| compound | space group | measured | method | remark | result |
|---|---|---|---|---|---|
| AsSeI | P21/c, No. 14 | - | revTPSS | - | a 9.111 Å; lattice constant b 3.990 Å; c 13.712 Å; unit-cell angle β 132.70 degrees |
| NdVO4 | I41/amd | a = 7.331, c = 6.436 Å (zircon, powder XRD Rietveld) | vdW-DF-cx | - | a 7.347 Å; c 6.416 Å |
| Tl2Hg3Se4 | C2/c, No. 15 | - | rVV10 | - | formation energy -0.22 eV atom⁻¹ |
| cubic sodium monosulfide | - | volume 23.39 Å³/atom (diffraction) | B3LYP | - | atomic volume 23.5 Å^3/atom |
| orthorhombic LuFeO3 | Pnma | - | HSE06 hybrid DFT | - | formation energy -2.72 eV atom⁻¹ |
| Na3MoO4Cl | P4/nmm, No. 129 | - | HSE06 hybrid DFT | - | calculated minimum direct band gap 6.07 eV |
| beta-Bi2Mo2O9 | - | volume 14.81 Å³/atom (diffraction) | MS2 | - | atomic volume 14.7 Å^3/atom |
| samarium monoaluminate | Pnma, No. 62 | formation enthalpy -1790 kJ/mol (perovskite, 298 K) | vdW-DF-cx | - | formation energy -3.48 eV atom⁻¹ |
| NaBaP3O9 | P212121 | - | BEEF-vdW | - | formation energy -2.44 eV atom⁻¹ |
| rock-salt YS | Fm-3m | C44 30 GPa | PBE+D3 | - | elastic stiffness constant C33 259 GPa; elastic stiffness constant C44 22.8 GPa; elastic stiffness constant C66 22.8 GPa |
| monoclinic GaTe | C2/m | - | B3LYP | it relaxed far from the starting structure; the highest polar mode's | TO phonon frequency at Γ 263 1/cm |
| Tl2Cd2(SO4)3 | P213 | - | DFT (PBEsol) | - | calculated minimum direct band gap 4.34 eV |